When MgTe (P63mc) is measured, the band gap is 3.49 eV (β, wurtzite, direct). When wurtzite magnesium telluride (lattice parameters and atomic positions from r2SCAN+rVV10) is calculated with DD-r2SCANH with spin-orbit coupling, the calculated bandgap is 3.91 eV.
In the lab, Ag5SbS4 (Cmc21) shows a band gap of 1.62 eV (stephanite, powder, diffuse reflectance spectroscopy). We ran HSE06 with spin-orbit coupling on stephanite (Ag5SbS4) (structure from r2SCAN relaxation) and found that its calculated bandgap is 1.53 eV.
Experiment gives Ba2NiWO6 (Fm-3m) a band gap of 3.2 eV (powder, UV-visible diffuse reflectance). We ran r2SCAN+D3 on barium nickel tungstate [Fm-3m] and found that its calculated bandgap is 3.05 eV.
In experiments on BiMn2O5 (Pbam), the band gap is 1.2 eV (approximate value). When BiMn2O5 [Pbam] is calculated with PBE0, the calculated bandgap is 3.65 eV.
In the lab, LaSi2 (I41/amd) shows a band gap of 0 eV (tetragonal, a metal, no gap). When alpha-ThSi2-type lanthanum disilicide [I41/amd] is calculated with vdW-DF3-opt2, the calculated bandgap is 0.00 eV.
When hambergite (Be2(BO3)(OH)) is calculated with HSE06+D3, the calculated bandgap is 7.90 eV.
We ran HSE06+D3 on celestite (strontium sulfate) and found that its calculated bandgap is 8.29 eV.
We ran r2SCAN0 on NaInTe2 [I4/mcm] (lattice parameters and atomic positions from r2SCAN+rVV10) and found that its calculated bandgap is 2.18 eV.
Measurements on NbS2Cl2 (C2/m) find a band gap of 1.89 eV (single crystal, 298 K, indirect, optical absorption). When NbS2Cl2 [C2/m] is calculated with r2SCAN-L, the calculated bandgap is 1.57 eV.
In the lab, Cu2MgSiS4 (Pmn21) shows an optical gap of 3.2 eV (at an unstated temperature, by diffuse reflectance). We ran AM05 on wurtz-stannite Cu2MgSiS4 and found that its calculated bandgap is 1.81 eV.
When Li2MoO3(TeO3) [P21/c] (structure from r2SCAN relaxation) is calculated with G0W0 from r2SCAN, the calculated bandgap is 5.21 eV.
Experiment gives Nb3Br8 (R-3m) an optical gap of 0.37 eV (layer-dimerized low-temperature phase, single crystal, FTIR transmission spectroscopy). We ran r2SCAN+D3 on β-triniobium octabromide and found that its calculated bandgap is 0.58 eV.
As measured, CsInTe2 (I4/mcm) has a band gap of 2.16 eV. We ran AM05 on CsInTe2 [C2/c] and found that its calculated bandgap is 1.46 eV.
Measurements on LiCdP (F-43m) find a band gap of 1.3 eV (half-Heusler). When half-Heusler LiCdP [F-43m] (on the r2SCAN structure) is calculated with QSGW with the vertex, the calculated bandgap is 1.49 eV.
When AlVTe2O8 (P21/c) is measured, the band gap is 2.9 eV (UV-vis diffuse reflectance). We ran vdW-DF2 on AlVTe2O8 [P21/c] and found that its calculated bandgap is 2.56 eV.
We ran r2SCAN+rVV10 on RbAg2SbS4 [P3221] and found that its calculated bandgap is 1.03 eV.
In the lab, CsIO3 (R3m) shows a band gap of 4.2 eV (powder). We ran G0W0 from r2SCAN, plus r2SCAN's shift by spin-orbit coupling on cesium iodate [R3m] (structure from r2SCAN relaxation) and found that its calculated bandgap is 5.32 eV.
When Bi2Hg3S2Cl8 (C2/m) is measured, the band gap is 3.26 eV (optical measurement). When Bi2Hg3S2Cl8 [C2/m] is calculated with hybrid DFT (HSE06), the calculated bandgap is 3.91 eV.
In experiments on Hg7InS6Cl5 (triclinic), the band gap is 2.54 eV. We ran G0W0 from r2SCAN, plus r2SCAN's shift by spin-orbit coupling on Hg7InS6Cl5 [P-1] (lattice parameters and atomic positions from r2SCAN+rVV10) and found that its calculated bandgap is 2.81 eV.
When LiGaSe2 (Pna21) is measured, the band gap is 3.66 eV (at 80 K, from the optical absorption edge, on a single crystal). When β-NaFeO2-type lithium gallium selenide is calculated with B3LYP, the calculated bandgap is 3.25 eV.
In the lab, C (Fd-3m) shows a band gap of 5.48 eV (diamond, CVD). When C [Fd-3m] (on the r2SCAN structure) is calculated with HISS, the calculated bandgap is 6.02 eV.
Experiment gives Tl6SI4 (P4/mnc) a band gap of 2.04 eV. We ran G0W0 from PBE on Tl6SI4 [P4/mnc] (on the r2SCAN+rVV10 structure) and found that its calculated bandgap is 2.41 eV.
Experimentally, Bi3O4Cl (C2/c) has a band gap of 3.16 eV (powder, optical absorption edge). When Bi3O4Cl [C2/c] (structure from r2SCAN relaxation) is calculated with r2SCANh, the calculated bandgap is 3.64 eV.
Experiment gives CaCl2 (Pnnm) a band gap of 10.5 eV (single crystal, XPS and quantum yield). When hydrophilite (calcium chloride) is calculated with PBE0, the calculated bandgap is 7.62 eV.